When half-Heusler GdNiSb is calculated with GGA-PBEsol, the atomic volume is 20.9 Å^3/atom. When LaGdCuO4 (space group I4mm, No. 107) (+0.75% biaxial strain in the (001) plane) is calculated with MACE-MPA-0 (machine-learned potential), the elastic strain energy is 1.545 meV/atom and the avg. in-plane stress (+ = tension) is 2.380 GPa. When HfSiC2 (space group P3m1, No. 156) is calculated with GGA-PBEsol, the bulk modulus B0 is 174 GPa. When V2InC (space group P6_3/mmc, No. 194) is calculated with PW91, the calculated bandgap is 0.00 eV. When wurtzite copper iodide (+3% uniaxial strain along [0001], other dimensions held) is calculated with LDA, the elastic strain energy is 6.984 meV/atom and the longitudinal stress in uniaxial tension (+) or compression (−) is 2.859 GPa. We ran RPBE on CoNiGeSi (space group P4mm, No. 99) (+1.5% biaxial strain in the (100) plane) and found that its density of states N(E) averaged over approximately EF ± 0.2 eV is 0.504 states/eV per atom and its average electron speed at the Fermi level is 3.329 10⁵ m/s. We ran PBE0@PBE on Sn3CdO4 (space group P4mm, No. 99) (on the lattice of Sn3MgO4) and found that its calculated bandgap is 1.52 eV. When Cd5Se2Te3 (space group I-4m2) is calculated with GGA-PBE, the calculated bandgap is 0.53 eV. In the lab, CdSe0.4Te0.6 (alloy) shows a band gap of 1.32 eV (minimum of gap versus composition). We ran GGA-PBEsol on ScInAl2O6 (space group P-3m1, No. 164) (at 3 GPa) and found that its electron effective mass m* is 0.44 m_e. When TaNbBi2 (space group Imm2, No. 44) is calculated with LDA (remark: doubtful), the Voigt–Reuss–Hill shear modulus is 43.20 GPa, the isotropic Young's modulus in the Voigt–Reuss–Hill (VRH) scheme is 116.7 GPa, the Poisson's ratio νH in the Hill approximation is 0.351, the longitudinal sound speed in the polycrystalline material is 3.815 km/s, the transverse elastic wave velocity in the polycrystal is 1.828 km/s and the Debye characteristic temperature from elastic data is 217.7 K. We ran PBE+D3(BJ) on antimony triselenide (space group Pnma, No. 62) (+3% uniaxial strain along [010], other dimensions held) and found that its mean nearest-neighbor separation is 2.692 angstrom, its shortest center-to-vertex distance in the Se coordination polyhedron is 2.634 angstrom and its maximum first-shell Se–neighbour separation r_max is 2.815 angstrom. We ran GGA-PBEsol on β-silicon nitride (started as P63) and found that its min. optical phonon freq. at Γ (imag. as negative) is 174.0 1/cm and its mean high-frequency relative permittivity is 4.311. Experiment gives Si3N4 (P63/m) an electronic permittivity of 4. We ran GGA-PBE on Ti2MnOs (space group Fm-3m, No. 225) (remark: without LO-TO splitting) and found that its highest optical phonon frequency at Γ is 293 1/cm. We ran GGA-PBEsol on TiMnGa2 (space group Cmmm, No. 65) and found that its E_f is -0.32 eV atom⁻¹. We ran GGA-PBE on Ba2ZrTiO6 (space group P4/mmm, No. 123) (+2% uniaxial strain along [110]) and found that its elastic strain energy is 3.995 meV/atom and its longitudinal stress in uniaxial tension (+) or compression (−) is 4.670 GPa. We ran GGA-PBE on Ga3Ni2 (space group P-3m1) and found that its c-axis resistivity–mean free path product is 18.41 10⁻¹⁶ Ω m². We ran rev-vdW-DF2 on Ge2SSe (space group Pmn2_1, No. 31) and found that its electron effective mass m* is 0.27 m_e. We ran GGA-PBEsol on 15R-silicon carbide and found that its electron effective mass m* is 0.34 m_e. In experiments on it, the electron mass is 1 m_e (15R). When silver aluminium sulfide (space group R3m, No. 160) is calculated with PET-MAD-S 1.6 (machine-learned potential), the atomic volume is 18.4 Å^3/atom. In experiments on AgAlS2 (P3m1), the volume is 18.14 Å³/atom (diffraction). We ran LDA on Hf2SnGeO8 (space group C2/m, No. 12) (remark: doubtful) and found that its directional harmonic mean hole mass ⟨1/mh*⟩⁻¹ is 1.799 m_e. When Ti4CN3 (space group Pmmm, No. 47) is calculated with LDA (remark: without LO-TO splitting), the highest optical phonon frequency at Γ is 669 1/cm. We ran MACE-MPA-0 (machine-learned potential) on Sn3SeTe2 (space group P-3m1) (at 1 GPa) and found that its atomic volume is 30.2 Å^3/atom. When Ni2PtPd (space group Pmmm, No. 47) is calculated with GGA-PBEsol, the atomic volume is 12.8 Å^3/atom. We ran optB88-vdW on GaAlBN3 (space group P3m1, No. 156) and found that its calculated bandgap is 3.38 eV. We ran GFN1-xTB (tight binding) on Si2GeN4 (space group P21/m) (-1% uniaxial strain along [100]) and found that its electron effective mass m* is 0.96 m_e. We ran PET-MAD-S 1.6 (machine-learned potential) on In2Ga3SbAs4 (space group R3m, No. 160) and found that its bulk modulus B0 is 55 GPa. We ran MACE-MPA-0 (machine-learned potential) on Y2HfNbO7 (space group Cm, No. 8) (remark: without LO-TO splitting) and found that its highest optical phonon frequency at Γ is 767 1/cm. When Zr2GeSiO8 (space group I-4, No. 82) (-3% biaxial strain in the (001) plane) is calculated with rigid-ion Morse (force field), the elastic strain energy is 37.91 meV/atom and the avg. in-plane stress (+ = tension) is -20.61 GPa. When InAu2Sb3 (space group P3m1, No. 156) is calculated with GGA-PBEsol, the atomic volume is 29.2 Å^3/atom. When CsOs2O6 (space group Fd-3m) (+3% biaxial strain in the (001) plane) is calculated with r²SCAN, the atomic volume is 15.2 Å^3/atom. When Na2Pd3Ni3Ge4 (space group P6/mmm) is calculated with BLYP, the density of states N(E) averaged over approximately EF ± 0.4 eV is 0.379 states/eV per atom. When HfZrN (space group Cmmm, No. 65) (at 8 GPa) is calculated with LDA, the DOS at EF is 0.483 states/eV per atom.